Calculated properties

Crystal; Symmetry; System; Functional; Remark; Result; lab value
Mg-Zn-Sn compound Mg4ZnSn3; P4/mmm, No. 123; (110)-oriented surface, film 9.1 angstroms in thickness; rev-vdW-DF2; -; computed band-gap energy 0.0 eV; -
Mn-Fe-Ni-Ga compound MnFeNiGa; F-43m, No. 216; -; HISS; -; "DOS within ~0.2 eV of E_F 0.579 states/eV per atom; spin polarization ratio near the Fermi energy -56.21 %; maximum local spin moment 3.871 Bohr magnetons"; -
YbH2O2Cl; P21/m; -; r2SCAN meta-GGA; -; cell volume per atom 12 Å³ per atom; volume 11.44 Å³/atom (141 K, diffraction)
BaPdGe3; I4mm; (100) surface, 4.5 Å film; HSE12s; -; computed band-gap energy 0.0 eV; -
Zr-In-Sn compound ZrInSn; Cmcm, No. 63; (001)-oriented surface, film 10.4 angstroms in thickness; r²SCAN+SOC; -; vacuum work function 4.1 eV; -
barium lanthanum ruthenium germanide BaLaRu2Ge2; P4mm, No. 99; neutral Ru-on-Ge antisite defect (Ru_Ge) (site 1 of 2), calculated in a cell of 24 atoms; GGA-PBEsol; doubtful: the average over energy may be far from the value at the Fermi level itself, and can even change the other way; DOS within ~0.4 eV of E_F 0.738 states/eV per atom; -
strontium rhodium cobalt arsenide SrRhCoAs2; I-4m2, No. 119; -; GGA-PBEsol; -; lowest ω_opt(Γ) (< 0 if imaginary) 106.0 cm⁻¹; -
B5P2AsSb2; Imm2, No. 44; (010)-oriented surface, film 5.1 angstroms in thickness; r2SCAN meta-GGA; -; "mean NN distance 2.025 Å; shortest interatomic contact 1.875 Å"; -